Computed values

SrZn2GaGe [Fmm2] was studied in HSEsol, where its computed band gap equals 0.00 eV. Within WC, orthorhombic Sc2ZrMg [#25] is found to have a density of states within about 0.2 eV of the Fermi level of 1.487 states/eV per atom and a mean Fermi velocity of 1.881 10⁵ m/s. Experimentally, unstrained MgGeO3 (R-3) has a highest zone-centre phonon of 719 cm⁻¹ (powder, 293 K, Raman spectroscopy). Within r2SCAN, ilmenite-type MgGeO3 (+1% uniaxial strain along [0001]) (remark: without LO-TO splitting) is found to have a highest zone-center phonon of 708 cm⁻¹. tetragonal IrPt4 [#87] was studied in r2SCAN, where its lattice constant a equals 6.199 Å, its lattice constant c equals 3.919 Å, its density equals 21.45 g/cm³, its mean distance to the nearest neighbour equals 2.755 Å, its shortest distance from Pt to its first shell of neighbours equals 2.753 Å and its longest distance from Pt to its first shell of neighbours equals 2.804 Å. cubic Zr3As [#223] was studied in optPBE-vdW, where its Poisson's ratio (Hill average) equals 0.361, its longitudinal speed of sound in a polycrystal equals 4.564 km/s, its transverse speed of sound in a polycrystal equals 2.131 km/s and its elastic Debye temperature equals 260.4 K. Within HSE06, orthorhombic YNi2GeAs [#42] is found to have a computed band gap of 0.00 eV. Within PBEsol, Heusler Fe2GaV (-1.5% biaxial strain in the (001) plane) is found to have a density of states within about 0.2 eV of the Fermi level of 0.170 states/eV per atom, a mean Fermi velocity of 2.149 10⁵ m/s, an energy relative to the unstrained cell of 7.113 meV/atom and a mean in-plane stress, positive in tension of -6.813 GPa. BaMg6In2 [P4/mmm] was studied in HSE06, where its formation energy equals -0.19 eV per atom. Experiment gives CdAs2 (I4122) a band gap of 1.0 eV (tetragonal). Within B1WC, tetragonal CdAs2 [#98] is found to have a computed band gap of 0.99 eV. Within r²SCAN+rVV10, monoclinic PbZn3Hg2S5Se [#8] is found to have a volume of 23.3 Å³ per atom. Within LDA, rhombohedral LiAuH2 [#166] (-3% uniaxial strain along [11-20], other dimensions held) (remark: without LO-TO splitting) is found to have a highest zone-center phonon of 2009 cm⁻¹. Within MACE-MPA-0 (machine-learned potential), orthorhombic Ni2Pd7 [#69] is found to have a bulk modulus of 159 GPa.